DFT results

Task: estimate the PBEsol result for Cs2MnTe2 [Ibam] (remark: doubtful).
Answer: harmonic mean of the directional hole effective masses 1.460 mₑ

Task: estimate the GFN1-xTB (tight binding) result for CSi9 [I-4].
Answer: harmonic mean of the directional hole effective masses 0.544 mₑ, G_Hill 54.56 GPa, aggregate Young's modulus Y (VRH) 139.4 GPa, single-crystal elastic constant C11 165.4 GPa and single-crystal elastic constant C12 66.95 GPa

Task: estimate the PBE result for Sr2OCl2 [Cmmm] (remark: doubtful).
Answer: harmonic mean of the directional hole effective masses 2.185 mₑ

Task: estimate the PBE+D3(BJ) result for indium monophosphide (+1% [111] uniaxial strain).
Answer: harmonic mean of the directional hole effective masses 0.106 mₑ, elastic strain energy 0.832 meV per atom and uniaxial stress (tension positive) 1.034 GPa
In the lab, unstrained InP (F-43m) shows a hole mass of 0.56 m_e (300 K).

Task: estimate the revPBE result for Cs2TlBiBr6 [Fm-3m].
Answer: harmonic mean of the directional hole effective masses 0.185 mₑ

Q: What does PBE give for Ba2YCu5S6 [C2/m] (+1.5% biaxial strain in the (100) plane, other dimensions held)?
A: The harmonic mean of the directional hole effective masses is 0.786 mₑ, the elastic strain energy is 3.857 meV per atom and the mean in-plane stress (negative in compression) is 2.097 GPa.

Task: estimate the rev-vdW-DF2 result for W2SSeTe2 [P3m1] (+1.5% (0001) biaxial strain).
Answer: harmonic mean of the directional hole effective masses 0.748 mₑ, elastic strain energy 5.836 meV per atom and mean in-plane stress (negative in compression) 2.807 GPa

Q: What does PBEsol+D3 give for a 2D form of indium sesquitelluride (lattice fixed to that of Sb2Te3) (remark: doubtful)?
A: The harmonic mean of the directional hole effective masses is 0.238 mₑ.

Q: What does PBE give for monoclinic WO3 [P21/c] (remark: doubtful)?
A: The harmonic mean of the directional hole effective masses is 1.617 mₑ.

Q: What does r2SCAN give for LuTa3O9 [P21/m] (remark: doubtful)?
A: The harmonic mean of the directional hole effective masses is 1.192 mₑ.

Task: estimate the LDA result for Al2NP [P-6m2].
Answer: harmonic mean of the directional hole effective masses 1.172 mₑ

Q: What does PBEsol give for KCoO2 [Cmme] (remark: doubtful)?
A: The harmonic mean of the directional hole effective masses is 1.025 mₑ.

Task: estimate the PBEsol result for Sc2In2AlN5 [C2/m] (+1.5% [010] uniaxial strain).
Answer: harmonic mean of the directional hole effective masses 0.708 mₑ, elastic strain energy 2.417 meV per atom and uniaxial stress (tension positive) 4.710 GPa

Q: What does PBE+D3(BJ) give for ZnSnO2 [P4mm] (remark: doubtful)?
A: The harmonic mean of the directional hole effective masses is 0.999 mₑ.

Q: What does r2SCAN give for Li5SbO [F-43m] (lattice fixed to that of Li5BiO)?
A: The harmonic mean of the directional hole effective masses is 0.314 mₑ.

Q: What does RPBE give for LaInSc2O6 [R3]?
A: The harmonic mean of the directional hole effective masses is 2.578 mₑ.

Q: What does GLLB-SC give for Zn2InGaO5 [P63/mmc]?
A: The harmonic mean of the directional hole effective masses is 2.167 mₑ.

Task: estimate the PW91 result for Zn6SSe3Te2 [P3m1] (at 4.5 GPa).
Answer: harmonic mean of the directional hole effective masses 0.245 mₑ

Task: estimate the PBE result for LuYAl2O6 [R32] (at 6 GPa).
Answer: harmonic mean of the directional hole effective masses 0.918 mₑ

Q: What does PBE give for a 2D form of lead(II) selenite?
A: The harmonic mean of the directional hole effective masses is 2.280 mₑ.

Task: estimate the PBE result for calcium carbodiimide [R-3m] (sheared by +1.5% between the [0001] and [1-100] axes).
Answer: harmonic mean of the directional hole effective masses 0.875 mₑ, elastic strain energy 0.099 meV per atom and shear stress 0.146 GPa

Q: What does r2SCAN give for LaScAl2O6 [I-42m]?
A: The harmonic mean of the directional hole effective masses is 1.065 mₑ.

Q: What does PBE give for Ba2PbZr3O9 [P4/mmm]?
A: The harmonic mean of the directional hole effective masses is 1.654 mₑ.

Task: estimate the PBE result for magnesium metasilicate [C2/m].
Answer: harmonic mean of the directional hole effective masses 2.775 mₑ, G_Hill 77.29 GPa, aggregate Young's modulus Y (VRH) 189.7 GPa, ν_H 0.227 and v_L (polycrystal) 8.253 km/s
In the lab, MgSiO3 (Pbca) shows a Poisson's ratio of 0.215 (295 K, Voigt-Reuss-Hill average of measured elastic constants). In the lab, MgSiO3 (perovskite (GdFeO3 type), Pnma) shows a shear modulus of 184.2 GPa (Hill average). In the lab, MgSiO3 (perovskite, Pnma) shows a longitudinal speed of sound of 10.94 km/s (298 K). In the lab, MgSiO3 (phase not stated) shows a Young's modulus of 90 GPa (ceramic).

Q: What does LAK give for MgZnSe2 [Cm] (+1.6% biaxial strain parallel to (100), zero out-of-plane strain)?
A: The harmonic mean of the directional hole effective masses is 0.498 mₑ.

Task: estimate the LDA result for rubidium calcium tribromide [Pm-3m].
Answer: harmonic mean of the directional hole effective masses 1.239 mₑ

Q: What does PBEsol give for GeSi2 [P-3m1] (-1% (0001) biaxial strain)?
A: The harmonic mean of the directional hole effective masses is 0.176 mₑ, the elastic strain energy is 2.814 meV per atom and the mean in-plane stress (negative in compression) is -2.126 GPa.

Task: estimate the WC result for Ga3AlP4 [P3m1].
Answer: harmonic mean of the directional hole effective masses 0.284 mₑ

Q: What does PBEsol give for BaCaTi2O6 [P4/mmm] (+1% uniaxial strain along [110]) (remark: doubtful)?
A: The harmonic mean of the directional hole effective masses is 1.171 mₑ.

Q: What does r2SCAN give for Ge3N4 [P31c] (remark: doubtful)?
A: The harmonic mean of the directional hole effective masses is 1.371 mₑ.

Task: estimate the PBEsol result for Ge2SnSiO8 [Pm] (-0.5% biaxial strain in the (001) plane).
Answer: harmonic mean of the directional hole effective masses 1.378 mₑ, elastic strain energy 0.594 meV per atom and mean in-plane stress (negative in compression) -1.777 GPa

Q: What does r2SCAN give for Na3ScF2Cl4 [I4/mmm] (remark: doubtful)?
A: The harmonic mean of the directional hole effective masses is 3.343 mₑ.